Tl2Cu3(SeO3)6 (P-1): theory against experiment

Volume
- calculated, r²SCAN+U: 14.45 Å³/atom
- calculated, r²SCAN: 14.48 Å³/atom
- experiment: 14.19 Å³/atom (diffraction)